Calculated properties

When the neutral Sn vacancy (V_Sn) (next to 5 S and 1 Se) in a sheet of TiSn₃S₇Se (36-atom cell) is calculated with HSE03 (remark: doubtful), the ionization energy is 6.2 eV. When a (010) slab of Sb₄Te₃Se₃ (space group Cm) (6.2 Å film) is calculated with DFT-PBE, the ionization energy is 4.3 eV. When the (001) surface of eta-AuSn4 (space group Ccce) (13.1 Å film) is calculated with DFT-PBE, the γ_surf is 0.4 J/m^2. We ran DFT-HSE06 on a sheet of MoSTe (space group R3m) (1 layer) (remark: doubtful) and found that its ionization energy is 6.3 eV. When the neutral P vacancy (V_P) (site 2 of 2) in MgSiP₂O₈ (space group Amm2) (24-atom cell) is calculated with DFT-r2SCAN, the total magnetization of the cell is 3 Bohr magnetons and the maximum spin magnetic moment on a single atom is 0.715 Bohr magnetons. We ran PET-OMat-S (machine-learned potential) on a (110) slab of fcc titanium (5.7 Å film) and found that its γ_surf is 1.8 J/m^2. In experiments on Ti (phase not stated), the mean surface energy is 1.69 J/m² (solid-vapor, at the melting point). When a (11-20) slab of In₃NPAs (space group P3m1) (4.0 Å film) is calculated with r2SCAN+rVV10 (remark: doubtful: it includes the strain energy of another functional's geometry), the γ_surf is 0.5 J/m^2. We ran r2SCAN+D3(BJ)-ATM on a (001)-oriented film of ZrSiO₄ (zirconium silicate) (about 13 Å thick) and found that its ionization energy is 7.7 eV. When a (11-20) slab of L11 PtCu (5.5 Å film) is calculated with DFT (LDA), the work function Φ is 5.4 eV. We ran DFT (LDA) on Al₂PBi (space group R3m) and found that its density of states within about 0.4 eV of the Fermi energy is 0.070 states/eV per atom. We ran DFT-PBE on SiGeN₂O (space group Cc) and found that its average distance from Ge to its 4 nearest neighbors is 1.827 angstrom and its average distance from Si to its 4 nearest neighbors is 1.715 angstrom. We ran DFT-PBE on TaNbN₂ (space group Pm) and found that its density of states within about 0.4 eV of the Fermi energy is 0.128 states/eV per atom. We ran rev-vdW-DF2 on RhPbBi (space group Ima2) (remark: doubtful: it includes the strain energy of another functional's geometry) and found that its heat of formation is -0.1 eV/atom. When Si replacing Sb (Si_Sb) in Ag₃Sb (space group Pmmn) (under +2% of biaxial strain in the (010) plane, 25% Si) is calculated with DFT (LDA), the density of states within about 0.4 eV of the Fermi energy is 0.265 states/eV per atom. We ran DFT-PBEsol on CdI2-type rhodium ditelluride and found that its lattice parameter a is 3.907 angstrom, its cell parameter along the c axis is 5.299 angstrom, its density is 8.487 g/cm³, its mean NN distance is 2.635 angstrom and its smallest interatomic separation is 2.635 angstrom. In the lab, RhTe2 (P-3m1) shows a = 3.92, c = 5.41 Å (CdI2 type, high-temperature) and a density of 8.26 g/cm³ (X-ray density). When a two-dimensional crystal of WSeS (tungsten sulfoselenide) (space group C2/m) (3 layers) is calculated with HSE06@PBE, the calculated Eg is 1.5 eV. In experiments on WSeS (P3m1), the optical gap is 1.84 eV (film, 1 layer, photoluminescence band centre).